Simulation summary

formula & symmetry & system & experiment & functional & result \\
\hline
inverse trirutile V2WO6 & - & - & ordered moment = 0.9 μB (for V, neutron powder diffraction) & DFT (r2SCAN) & largest atomic moment 1.42 μB; magnetisation 0.00 T; lead of parallel spins over the best other order -25 meV per magnetic atom \\
barium nickel titanium oxide (Ba2NiTiO5) & P4/mmm, tetragonal & - & - & r2SCAN+rVV10 & formation energy -2.83 eV per atom \\
Ba2 K1 Nb2 O12 Rb1 Ti2 & Pm, monoclinic & - & - & DFT (r2SCAN) & density 5.50 g/cm³; energy above competing phases 17 meV/atom; cohesive energy 6.17 eV/atom \\
Al2 Ba1 O7 Sb2 & R32, rhombohedral & - & - & DFT (r2SCAN) & electronic permittivity by r2SCAN 3.30 \\
dysprosium aluminum boride (DyAlB4) & Pbam, orthorhombic & - & - & DFT (r2SCAN) & formation energy -0.55 eV per atom \\
gold scandium oxide (AuScO2) & R-3m, rhombohedral & temperature: 300 & - & DFT (r2SCAN) & lattice thermal conductivity along c at 300 K by the Boltzmann equation in r2SCAN 21.60 W/(m K) \\
tantalum vanadium oxide (Ta2V4O9) & P321, trigonal & - & - & r2SCAN+U & density 7.05 g/cm³; energy above competing phases 23 meV/atom \\
mercury beryllium telluride (HgBe2Te3) & Cc, monoclinic & - & - & HSEsol & theoretical least direct gap 2.31 eV; density 6.59 g/cm³ \\
SrBe3O4 & P-62c & (10-12) surface & - & DFT (r2SCAN) & surface energy 1.39 J/m² \\
samarium palladium arsenide (Sm3Pd4As4) & Immm, orthorhombic & - & - & DFT (r2SCAN) & plasma energy in r2SCAN 2.75 eV; resistivity at 300 K of a square wire 8 nm wide in r2SCAN 68.5 μΩ cm; phonon-limited resistivity at 77 K by Ziman's formula in r2SCAN 16.83 μΩ cm; Drude lifetime of the electrons at 300 K in r2SCAN 8.0 fs; rise of the phonon-limited resistivity with temperature at 300 K in r2SCAN 0.345 % per K; ratio of the highest to the lowest resistivity by direction in r2SCAN 4.00 \\
C1 F4 & I-43m, cubic & (111) surface plane & - & r2SCAN+rVV10 & surface energy 0.08 J/m² \\
MgTe & P6422 & - & MgTe (β, wurtzite, P63mc): static permittivity = 6.1 & r2SCAN+rVV10 & static dielectric constant 14.9 \\
rubidium indium antimonide (RbInSb4) & C2, monoclinic & - & - & r2SCAN+rVV10 & magnetic moment 0.00 μB per atom \\
tantalum tungsten boride (Ta3W2B) & Cmcm, orthorhombic & - & - & DFT (r2SCAN) & magnetic moment 0.00 μB per atom \\
Ge2 Mg1 Mn1 O6 & R3, rhombohedral & - & - & r2SCAN+U & bulk modulus 185 GPa \\
O4 Y2 & C2/m, monoclinic & - & - & DFT (r2SCAN) & bulk modulus 149 GPa \\